DFT results

Crystal & Symmetry & Case & Method & Remark & Result & expt. \\
\hline
InO & I4/mmm & - & rVV10 & - & calculated E_gap 0.25 eV & - \\
Pd2InAl & P63/mmc & - & LDA & - & D(E) averaged from about 0.2 eV below to about 0.2 eV above E_F 0.308 states/eV per atom; energy relative to the P4/mmm phase 44.59 meV per atom & - \\
LaCuSe2 & #12 & - & PBEsol & without LO-TO splitting & maximum zone-center phonon frequency (no LO-TO splitting) 199 1/cm & - \\
Ti6InSn & #187 & - & PBEsol & without LO-TO splitting & maximum zone-center phonon frequency (no LO-TO splitting) 272 1/cm & - \\
CrCu3 & #225 & - & MACE-MPA-0 (machine-learned potential) & not the ground state & formation energy 0.24 eV/atom & - \\
Ag9Li & #123 & - & r2SCAN & - & lowest ω_opt(Γ) (< 0 if imaginary) 29.81 1/cm & - \\
ordered Sn0.1Ge0.9 & #44 & - & PET-OMAD-S (machine-learned potential) & - & volume per atom 23.9 Å³ per atom & - \\
PdTe2 & #164 & +2% uniaxial strain along [11-20] & rev-vdW-DF2 & without LO-TO splitting & maximum zone-center phonon frequency (no LO-TO splitting) 177 1/cm & - \\
ordered Ba0.75Sr0.25C2 & #5 & +3.6% shear strain between [100] and [010] & HSE06 & - & nearest-neighbor distance averaged over all atoms 1.795 Å; shortest C–neighbor distance in the first coordination shell 1.249 Å; maximum first-shell C–neighbour separation r_max 1.252 Å & - \\
CsRbHgO2 & #107 & - & PBEsol & - & formation energy -1.09 eV/atom & - \\
TiMo3Ga2C2 & P3m1 & - & LDA & - & D(E) averaged from about 0.2 eV below to about 0.2 eV above E_F 0.443 states/eV per atom & - \\
ordered Pb2Si0.5Ge2.5 & #8 & on the lattice of Sn4SiGe5 & r2SCAN & - & lowest ω_opt(Γ) (< 0 if imaginary) 24.49 1/cm & - \\
CuPt-ordered In0.5Al0.5P & #160 & -3% biaxial strain in the (0001) plane, other dimensions held & PBEsol & - & calculated E_g (direct) 1.715 eV & In0.5Al0.5P (zincblende random alloy, F-43m): smallest direct gap = 2.6 eV (film, low-temperature optical absorption) \\
YLuNb2O8 & #82 & - & HSE06 & - & volume per atom 12.1 Å³ per atom & - \\
CaNi2Si2N & I4/mmm & - & HSE06 & - & compression modulus 141 GPa & - \\
BeAu2I3Br & Cm & - & PBEsol & doubtful & mean high-frequency relative permittivity 6.114; directionally averaged long-wavelength refractive index 2.473 & - \\
TaAu & #123 & on the lattice of TaPt & HISS & - & D(E) averaged from about 0.2 eV below to about 0.2 eV above E_F 0.464 states/eV per atom; average band velocity magnitude at E_F 8.438 10⁵ m/s & - \\
La3GaC & Pm-3m & - & PBEsol & - & calculated E_gap 0.00 eV & - \\
Sr4SbBiO & I4mm & - & r2SCAN+D3(BJ) & doubtful: it includes the strain energy of another functional's geometry & formation energy -1.81 eV/atom & - \\
Mn3Pb & Fm-3m & on the lattice of Mn3Ge & r2SCAN & - & net magnetization 1.78 μB/atom & - \\
Y3InN & #221 & +1.5% biaxial strain in the (001) plane & r2SCAN+SOC & - & D(E) averaged from about 0.2 eV below to about 0.2 eV above E_F 0.411 states/eV per atom; elastic strain energy 6.210 meV per atom; ⟨σ_∥⟩ (tension positive) 2.888 GPa & - \\
CuScS2 & #122 & +3.38% shear strain between [001] and [110] & PBEsol & - & calculated E_gap 1.07 eV & unstrained CuScS2 (P3m1): band gap = 2.05 eV (powder, diffuse reflection spectroscopy) \\
OsSe2 & Pa-3 & - & LDA & doubtful: it includes the strain energy of another functional's geometry & formation energy -0.26 eV/atom & formation enthalpy = -28.7 kcal/mol (298 K) \\
VWAl & Cmcm & - & PET-OMat-S (machine-learned potential) & - & lowest ω_opt(Γ) (< 0 if imaginary) 78.92 1/cm & - \\